Simulation summary

Q: What does DFT-PBE give for Ni2Se2Tl in I4/mmm?
A: The mean atomic volume is 20.6 Å³/atom.
Experiment gives it a volume of 20.28 Å³/atom (diffraction).

Task: estimate the PET-OMat-S (machine-learned potential) result for SrCaMn2O5 in Pmmm.
Answer: mean atomic volume 12.9 Å³/atom

Q: What does CHGNet 0.3.0 (machine-learned potential) give for Ba2O6TiZr in Fm-3m (uniaxial strain ε = -1% along [111])?
A: The mean atomic volume is 14.1 Å³/atom.

Task: estimate the DFT (LDA) result for GeSi6Sn in P-42m (3 GPa).
Answer: mean atomic volume 20.8 Å³/atom

Task: estimate the PET-OMat-S (machine-learned potential) result for BaSnO3 (barium tin oxide) in P63/mmc.
Answer: mean atomic volume 15.3 Å³/atom
As measured, BaSnO3 (Pm-3m) has a volume of 13.87 Å³/atom (diffraction).

Q: What does PET-OMat-S (machine-learned potential) give for Be4HgTe5 in I-4?
A: The mean atomic volume is 25.0 Å³/atom.

Task: estimate the DFT-PBEsol result for HfSnS4 in P-4m2 (at 6 GPa).
Answer: mean atomic volume 19.5 Å³/atom

Q: What does GFN1-xTB (tight binding) give for GeSi5N8 in I-4 (+1.6% biaxial strain in the (001) plane)?
A: The mean atomic volume is 10.8 Å³/atom.

Task: estimate the DFT (r2SCAN) result for GaIn4Sb5 in Imm2 (uniaxial strain ε = +2.4% along [001]).
Answer: mean atomic volume 34.2 Å³/atom

Task: estimate the rev-vdW-DF2 result for AlBNSb in P3m1.
Answer: mean atomic volume 16.9 Å³/atom

Q: What does BLYP give for Al2TaTi in P4/mmm?
A: The mean atomic volume is 17.1 Å³/atom.

Q: What does DFT (LDA) give for CuS2Sn in P4mm?
A: The mean atomic volume is 19.1 Å³/atom.

Q: What does PET-MAD-S 1.6 (machine-learned potential) give for CdSe5Zn4 in I-4m2?
A: The mean atomic volume is 23.9 Å³/atom.

Q: What does MACE-MPA-0 (machine-learned potential) give for CdAlGaS4 in I-4 (-2% biaxial strain in the (110) plane)?
A: The mean atomic volume is 22.7 Å³/atom.

Q: What does DFT-PBE give for GeNi2Pt2Si3 in Pm?
A: The mean atomic volume is 14.3 Å³/atom.

Task: estimate the DFT-PBEsol result for NbO6Rb2Ta in Pm.
Answer: mean atomic volume 13.3 Å³/atom

Q: What does DFT-PBEsol give for LaLuMgSe4 in I4mm?
A: The mean atomic volume is 24.7 Å³/atom.

Task: estimate the DFT-PBEsol result for NbO8Ti2V in Immm ((010) in-plane biaxial strain of -1.6%).
Answer: mean atomic volume 10.3 Å³/atom

Q: What does PET-OMat-S+D3(BJ) (machine-learned potential) give for PbFCl-type LaOI in P4/nmm (remark: doubtful: it relaxed to a cell whose proportions differ from the given one's by over 8%)?
A: The mean atomic volume is 25.6 Å³/atom.
As measured, it has a volume of 26.12 Å³/atom (diffraction).

Task: estimate the PET-OMat-S (machine-learned potential) result for CrSe2Zn in P3m1.
Answer: mean atomic volume 24.1 Å³/atom

Q: What does DFT-PBEsol give for NbO4V in Cmmm?
A: The mean atomic volume is 10.8 Å³/atom.

Task: estimate the PBE+D3 result for wurtzite indium(III) antimonide.
Answer: mean atomic volume 35.9 Å³/atom
As measured, InSb (F-43m) has a volume of 33.85 Å³/atom (diffraction).

Task: estimate the DFT-PBEsol result for Al6Co in I4/mmm.
Answer: mean atomic volume 14.8 Å³/atom

Task: estimate the DFT-PBE result for Al2As4Ga3N in R3m.
Answer: mean atomic volume 21.3 Å³/atom

Task: estimate the PW91 result for SbO2 (antimony(III,V) oxide) in Fm-3m.
Answer: mean atomic volume 12.9 Å³/atom
In experiments on SbO2 (Pna21), the volume is 12.90 Å³/atom (diffraction).

Q: What does PET-MAD-S 1.6 (machine-learned potential) give for MoN3TaW in R3 ((0001) in-plane biaxial strain of +1.5%)?
A: The mean atomic volume is 10.6 Å³/atom.

Task: estimate the PET-OMat-S (machine-learned potential) result for Co3Pd in Imm2.
Answer: mean atomic volume 12.1 Å³/atom

Task: estimate the revPBE result for Pt2Si3 in P63/mmc.
Answer: mean atomic volume 16.4 Å³/atom

Task: estimate the MACE-MPA-0+D3(BJ) (machine-learned potential) result for MgScGaO4 in R3m (+0.5% uniaxial strain along [0001]).
Answer: mean atomic volume 11.4 Å³/atom

Q: What does vdW-DF-C09 give for Pb2TeSe in Pmc21?
A: The mean atomic volume is 31.7 Å³/atom.

Task: estimate the MACE-MPA-0 (machine-learned potential) result for AuPdSn8 in C222 ((001) in-plane biaxial strain of -1.5%).
Answer: mean atomic volume 25.0 Å³/atom

Task: estimate the DFT (LDA) result for Ac2PbZn in Fm-3m.
Answer: mean atomic volume 30.7 Å³/atom